[PBE0] rhombohedral CdHg3ZnTe5 (space group R3m, rhombohedral): V/N = 33.9 Å³/atom
[TPSS] TiCu (space group Cmmm): V/N = 14.0 Å³/atom [measured: TiCu (P4/mmm): volume 14.08 Å³/atom (diffraction)]
[DFT-r2SCAN] orthorhombic FeGa (space group Cmcm, orthorhombic) (remark: not the ground state): V/N = 13.2 Å³/atom [measured: FeGa (R-3m): volume 13.33 Å³/atom (diffraction)]
[DFT-r2SCAN] orthorhombic Sc2Se2S (space group Immm, orthorhombic): V/N = 23.2 Å³/atom
[DFT-PBEsol] tetragonal Zr3In2Ga (space group P4/mmm, tetragonal): V/N = 20.2 Å³/atom
[PBEsol+D3(BJ)] Ga6P3SbAs2 (space group Cm): V/N = 22.0 Å³/atom
[DFT-PBEsol] Ag2B2TeS2Se (space group C2), +2.4% biaxial strain in the (001) plane: V/N = 18.3 Å³/atom
[PET-OMAD-S (machine-learned potential)] hexagonal zinc telluride (space group P6_3mc, hexagonal): V/N = 28.0 Å³/atom [measured: volume 27.59 Å³/atom (diffraction)]
[DFT-HSE06] tetragonal SrRu2Si2 (space group I4/mmm, tetragonal): V/N = 18.3 Å³/atom
[DFT-r2SCAN] tetragonal Ga4As3Sb (space group I-42m, tetragonal): V/N = 24.2 Å³/atom
[WC] cubic calcium fluoride, under uniaxial strain of -2% in the [110] direction: V/N = 13.2 Å³/atom [measured: unstrained CaF2 (Fm-3m): volume 13.59 Å³/atom (298 K, diffraction)]
[DFT-PBEsol] TiMo2Pt (space group P42/mmc): V/N = 15.3 Å³/atom
[MACE-MPA-0 (machine-learned potential)] CaV2O6 (space group C2/m), -0.5% uniaxial strain along [001] (remark: doubtful: it relaxed to a cell whose proportions differ from the given one's by over 8%): V/N = 16.2 Å³/atom
[PET-OMAD-S (machine-learned potential)] tetragonal SrMg2InGe (space group I4mm, tetragonal): V/N = 24.9 Å³/atom
[DFT-HSE06] orthorhombic RuRh2Zn (space group Cmmm, orthorhombic): V/N = 13.5 Å³/atom
[r2SCAN+SOC] rhombohedral In5P2As2Sb (space group R3m, rhombohedral): V/N = 28.6 Å³/atom
[rev-vdW-DF2] CuAlSe2 (space group P3m1): V/N = 22.7 Å³/atom [measured: CuAlSe2 (I-42d): volume 21.54 Å³/atom (diffraction)]
[DFT-PBEsol] orthorhombic LiC (space group Immm, orthorhombic): V/N = 11.4 Å³/atom [measured: volume 11.99 Å³/atom (diffraction)]
[DFT-PBEsol] trigonal BeHg5Se4Te2 (space group P3m1, trigonal): V/N = 28.7 Å³/atom
[PET-OMat-S (machine-learned potential)] hexagonal magnesium diboride: V/N = 9.6 Å³/atom [measured: volume 9.68 Å³/atom (diffraction)]
[DFT-PBEsol] tetragonal Mg4RhAg (space group P4/mmm, tetragonal), at a pressure of 1.5 GPa: V/N = 17.4 Å³/atom
[DFT-PBEsol] orthorhombic molybdenum diboride (space group Pmmn, orthorhombic): V/N = 9.4 Å³/atom [measured: MoB2 (P6/mmm): volume 8.27 Å³/atom (diffraction)]
[HISS] Nb2C (space group P-3m1): V/N = 13.8 Å³/atom
[MS-B86bl] chalcopyrite cadmium germanium phosphide (space group I-42d, tetragonal): V/N = 22.8 Å³/atom [measured: volume 22.15 Å³/atom (diffraction)]